DFT results

Formula	Symmetry	System	Method	Remark	Result	lab value
TiMnIrSn	F-43m, cubic	-	r2SCAN	-	mh* (harmonic average over directions) 0.360 m_e; VRH shear modulus G 111.7 GPa; Hill-averaged Young's modulus 285.9 GPa; C11 349.8 GPa; C12 150.7 GPa	-
Ti5Al11	P4mm, tetragonal	uniaxial [110] strain of +1.2%	SCAN	-	computed bandgap energy 0.00 eV	-
D03 Cu3Al	-	-1.5% equibiaxial strain in (110)	WC	-	computed bandgap energy 0.00 eV	-
Mg2TiNbIr2Zn2	P-4m2, tetragonal	-	r2SCAN	-	formation energy per atom -0.44 eV atom⁻¹	-
Zr4Cu4Si3Ge	Pm, monoclinic	-	r2SCAN	-	DOS near EF (about ±0.4 eV) 0.413 states/eV per atom	-
GeSiC3	Imm2	-	r2SCAN	-	formation energy per atom 0.49 eV atom⁻¹	-
Zr4RuRh	P4/mmm, tetragonal	-	PBEsol	-	DOS near EF (about ±0.2 eV) 0.792 states/eV per atom	-
TaMoAsP	Imm2	+1.5% uniaxial strain along [100], other dimensions held	r2SCAN+rVV10	-	computed bandgap energy 0.00 eV	-
SiO2	P1, triclinic	-	LC-ωPBE	-	computed bandgap energy 13.23 eV	SiO2 (amorphous, fused silica): band gap 9.0 eV (298 K)
Mg4PtRh	Cmmm	-	PBEsol	-	formation energy per atom -0.49 eV atom⁻¹	-
LaSm3N4	Pm-3m, cubic	uniaxial [110] strain of -2.4%	HSE06	-	net magnetic moment μ 1.88 μB/atom	-
Cd4S3Te	Pm, monoclinic	-	r2SCAN	-	formation energy per atom -0.73 eV atom⁻¹	-
AuAg4CuSn4	Pm	at 2 GPa	PBEsol	-	cell length a 5.861 angstrom; length of lattice vector b 4.592 angstrom; c-axis lattice parameter 7.549 angstrom; density 9.597 g/cc; mean nearest-neighbour distance 2.744 angstrom; minimum distance from Sn to its nearest neighbors 2.659 angstrom	-
Zr4TiC4	I4/m, tetragonal	-	PET-OMat-S (machine-learned potential)	-	VRH shear modulus G 126.0 GPa; Hill-averaged Young's modulus 303.8 GPa; C11 334.6 GPa; C12 87.76 GPa; C13 79.21 GPa; C33 387.5 GPa	-
Pb6Cd4Se4TeS5	Pm	-1.5% uniaxial strain along [100]	HSE06	-	V/N 25.7 Å³/atom	-
Sc4Fe	I4/m, tetragonal	uniaxial [001] strain of +3%	r2SCAN	-	average transverse strain -0.903 %	-
Hf2PtNiGe2	R3m, rhombohedral	-	DD-r2SCANH	-	computed bandgap energy 1.07 eV	-
rock-salt InAs	Fm-3m, cubic	-	PBEsol	-	computed bandgap energy 0.00 eV	InAs (zinc blende, F-43m): band gap 0.42 eV
Pb2HgZnS4	R3m	-	r2SCAN	-	computed bandgap energy 1.04 eV	-
CdSnBe2Te4	C2, monoclinic	-	PBEsol	-	average Be-site bond length (4 nearest neighbors) 2.440 angstrom	-
Cu5Ge	R32, rhombohedral	uniaxial [11-20] strain of -0.75%	vdW-DF3-opt2	-	DOS near EF (about ±0.2 eV) 0.274 states/eV per atom	-
chalcopyrite CdSiAs2	I-42d, tetragonal	uniaxial [001] strain of +2%	GLLB-SC	-	computed minimum direct band gap 1.320 eV	CdSiAs2 (chalcopyrite, I-42d): band gap 1.52 eV (300 K, direct, undoped)
Cs2MoBr5I	I4mm, tetragonal	-1.5% equibiaxial strain in (001)	HSE06	doubtful: the run may have ended in a false, metastable or unconverged electronic or spin state	maximum site-projected spin moment 1.862 μ_B	-
CdTiN2	I-42d, tetragonal	lattice parameters set to ZnTiN2 values	MS1	-	electron effective mass 0.51 m_e	-